crystal, symmetry, method, remark, bulk modulus [GPa], observed
rhombohedral BaGe₂Pd, "R3̄m, rhombohedral", MACE-MPA-0 (machine-learned potential), -, 61, -
tetragonal Al₂AuTi, "P4/mmm, tetragonal", EAM (force field), doubtful: it relaxed to a cell whose proportions differ from the given one's by over 8%, 74, -
tetragonal FeNi₅, "P4/mmm, tetragonal", r²SCAN, -, 211, -
CdGePAs, Cc, PBEsol, -, 67, -
HfIr3, Pm-3m, r²SCAN, -, 300, "bulk modulus 279 GPa (powder, high-pressure X-ray diffraction)"
NaAg2PS4, I-42m, r²SCAN, -, 45, -
tetragonal CaNbO₈VZr, "I4̄m2, tetragonal", PBEsol, -, 144, -
orthorhombic B₄NbTi₂, "Immm, orthorhombic", MACE-MPA-0 (machine-learned potential), -, 258, -